| Compound | Symmetry | System | lab value | Method | Remark | Result |
|---|---|---|---|---|---|---|
| Hf3Se2Te6W | P3m1 | using the WMo3Se2Te6 cell parameters | - | rev-vdW-DF2 | - | density of states within about 0.4 eV of the Fermi level 0.649 states/eV per atom |
| honeycomb sodium iridate | - | - | ordered moment = 0.22 μB (single crystal, for Ir, single-crystal neutron diffraction) | DFT (PBE) | - | density of states within about 0.4 eV of the Fermi level 0.470 states/eV per atom; spin polarisation near the Fermi level -43.48 %; largest spin moment on one atom 0.590 μB |
| Co5Pd | P-3m1 | - | - | DFT (PBEsol) | - | density of states within about 0.4 eV of the Fermi level 0.966 states/eV per atom; spin polarisation near the Fermi level -51.10 %; largest spin moment on one atom 1.803 μB |
| Cu2TaZr | P4mm | - | - | DFT (PBE) | - | density of states within about 0.4 eV of the Fermi level 0.884 states/eV per atom |
| C7GeSi7Sn | P3m1 | under uniaxial strain of +0.5% in the [0001] direction | - | DFT (PBE) | - | density of states within about 0.4 eV of the Fermi level 0.140 states/eV per atom |
| MoN3Nb2 | P-6m2 | under uniaxial strain of -1.5% in the [1-100] direction | - | r2SCAN meta-GGA | - | density of states within about 0.4 eV of the Fermi level 0.344 states/eV per atom; energy relative to the unstrained cell 4.013 meV/atom; uniaxial stress, positive in tension -7.971 GPa |
| MoNb2S8W | Pmm2 | -2% biaxial strain parallel to (010) | - | optB88-vdW | - | density of states within about 0.4 eV of the Fermi level 0.447 states/eV per atom |
| C4GeSi9 | Cm | +1.5% biaxial strain parallel to (100) | - | r2SCAN meta-GGA | - | density of states within about 0.4 eV of the Fermi level 0.067 states/eV per atom; energy relative to the unstrained cell 6.154 meV/atom; mean in-plane stress, positive in tension 4.637 GPa |
| cubic sodium tungsten bronze Na3O12W4 | Im-3m | - | - | DFT-LDA | - | density of states within about 0.4 eV of the Fermi level 0.168 states/eV per atom |
| STe2V2 | P3m1 | -1.2% biaxial strain parallel to (0001) | - | DFT (PBE) | doubtful | density of states within about 0.4 eV of the Fermi level 0.662 states/eV per atom; largest spin moment on one atom 0.994 μB; energy relative to the unstrained cell 4.618 meV/atom |
| SnSi5C4Ge2 | P3m1 | +0.5% biaxial strain in the (10-10) plane | - | DFT (PBE) | - | density of states within about 0.4 eV of the Fermi level 0.163 states/eV per atom; energy relative to the unstrained cell 0.636 meV/atom; mean in-plane stress, positive in tension 1.401 GPa |
| CuSe4Zr2 | Fd-3m | +1% biaxial strain parallel to (110) | - | GFN1-xTB (tight binding) | - | density of states within about 0.4 eV of the Fermi level 0.867 states/eV per atom; energy relative to the unstrained cell 1.545 meV/atom; mean in-plane stress, positive in tension 0.973 GPa |
| C3Hf2Ta | C2/m | C2/m ordering, 50% unlike pairs | - | optB88-vdW | - | density of states within about 0.4 eV of the Fermi level 0.220 states/eV per atom |
| NbAsP | Cm | at 8 GPa | - | DFT (PBE) | doubtful: the average over energy may be far from the value at the Fermi level itself, and can even change the other way | density of states within about 0.4 eV of the Fermi level 0.144 states/eV per atom |
| N7TiZr6 | R-3m | (0001) biaxial strain, ε∥ = +1.5%, ε⊥ = 0 | - | r2SCAN meta-GGA | - | density of states within about 0.4 eV of the Fermi level 0.337 states/eV per atom |
| α-niobium subcarbide | Pnma | (001) biaxial strain, ε∥ = +2.25%, ε⊥ = 0 | - | DFT (PBEsol) | - | density of states within about 0.4 eV of the Fermi level 0.483 states/eV per atom; energy relative to the unstrained cell 22.87 meV/atom; mean in-plane stress, positive in tension 11.88 GPa |